Simulation summary

We ran PBE0 on calcite-type iron borate (space group R-3c) and found that its calculated band gap is 4.45 eV. In experiments on Gd3Ga5O12 (Ia-3d), the band gap is 5.66 eV (single crystal, spectroscopic ellipsometry and transmittance). We ran hybrid DFT (HSE06) on GGG (gadolinium gallium garnet) (r2SCAN-optimized structure) and found that its calculated band gap is 5.17 eV. As measured, BiFeO3 (R3c) has a C11 of 215 GPa (by acoustic pump-probe spectroscopy, on a single crystal). When alpha-bismuth ferrite is calculated with BLYP (remark: from a calculation that gave no moduli), the elastic constant C11 is 172 GPa, the elastic constant C12 is 75.7 GPa, the elastic constant C13 is 25.6 GPa and the elastic constant C33 is 99.6 GPa. When CuI (F-43m) is measured, the C44 is 18.2 GPa (sphalerite). When γ-CuI (space group F-43m) is calculated with DFT (LDA), the elastic constant C33 is 70.9 GPa, the elastic constant C44 is 26.8 GPa and the elastic constant C66 is 26.8 GPa. As measured, Ca5(PO4)3F (P63/m) has a formation enthalpy of -13744 kJ/mol for Ca10(PO4)6F2, or -3.3916 eV/atom (fluoroapatite, single crystal, 298 K). We ran revPBE on Ca5(PO4)3F (space group P63/m) and found that its formation energy is -2.83 eV per atom. We ran r2SCAN+D4 on spinel cadmium chromium selenide (space group Fd-3m) and found that its elastic constant C33 is 99.2 GPa, its elastic constant C44 is 37.6 GPa and its elastic constant C66 is 37.6 GPa. In experiments on Cd2SiO4 (Fddd), the bulk modulus is 119.5 GPa (thenardite structure, high-pressure structure refinement). We ran optB88-vdW, Reuss's bound, as under hydrostatic pressure on cadmium orthosilicate (space group Fddd) and found that its bulk modulus is 113 GPa. Experiment gives SeO2 (P42/mbc) a formation enthalpy of -225.4 kJ/mol (298 K). We ran vdW-DF2 on α-selenium dioxide and found that its formation energy is -0.74 eV per atom. We ran hybrid DFT (HSE06) on T′-neodymium cuprate (lattice parameters and atomic positions from r2SCAN+D3) (remark: on the structure from r²SCAN+D3, of the electrons alone, at long wavelengths) and found that its refractive index is 2.17 and its birefringence is 0.265. When CsCl-type HoRh is calculated with HSE06+D3 (remark: 4f moments left out), the spin moment of Rh is 0.00 μB. As measured, ScN (Fm-3m) has a volume of 11.46 Å³/atom (diffraction). We ran MS2 on rock-salt ScN (space group Fm-3m) and found that its volume is 11.3 Å³ per atom. When Pb2MnO4 (space group P-42_1c) is calculated with revPBE+D3, the spin moment of Mn is 2.35 μB. Experimentally, Bi2Fe4O9 (Pbam) has a smallest direct gap of 2.8 eV (film, optical). When mullite-type Bi2Fe4O9 (cell and ions relaxed in r2SCAN+U) is calculated with PBE0, the calculated least direct gap is 4.37 eV. In the lab, RuGa (Pm-3m) shows a = 3.01 Å (CsCl type). We ran OFR2 on CsCl-type RuGa and found that its lattice constant a is 2.992 Å. We ran vdW-DF-cx on FeSO4 (space group Pnma) and found that its calculated band gap is 0.19 eV. Measurements on Mg2Pb (Fm-3m) find a = 6.836 Å (300 K). We ran revTPSS on antifluorite magnesium plumbide and found that its lattice constant a is 6.851 Å. We ran r2SCAN0 on AlBr3 (space group P21/c) and found that its lattice constant a is 7.579 Å, its lattice constant b is 7.220 Å, its lattice constant c is 10.447 Å and its cell angle β is 96.99 degrees. We ran DFT (PBE) on rubidium tetrachlorocuprate (space group Cmce) and found that its elastic constant C33 is 19.7 GPa, its elastic constant C44 is 10.1 GPa and its elastic constant C66 is 5.1 GPa. When YbFe2O4 (space group R-3m) is calculated with r2SCAN+rVV10, the magnetic moment is 0.12 μB per atom. Experiment gives Pd(IO3)2 (Pbca) a volume of 14.76 Å³/atom (293 K, diffraction). When palladium iodate (space group Pbca) is calculated with DFT (PBEsol), the volume is 14.4 Å³ per atom. In experiments on V2CAs (P63/mmc), the Debye temperature is 444 K (211 MAX phase, calorimetric). We ran PBE0 on V2CAs MAX phase and found that its Debye temperature is 687 K. As measured, Ba (Im-3m) has a volume of 62.50 Å³/atom (5 K, diffraction). When Ba (space group Im-3m) is calculated with AM05, the volume is 61.0 Å³ per atom. Measurements on SrSe (Fm-3m) find a volume of 30.23 Å³/atom (diffraction). We ran vdW-DF2 on B1 strontium selenide and found that its volume is 32.9 Å³ per atom. Experimentally, TaSi2 (P6422) has a formation enthalpy of -28 kcal/mol (298 K). We ran DFT (r2SCAN) on C40 TaSi2 (space group P6422) and found that its formation energy is -0.45 eV per atom.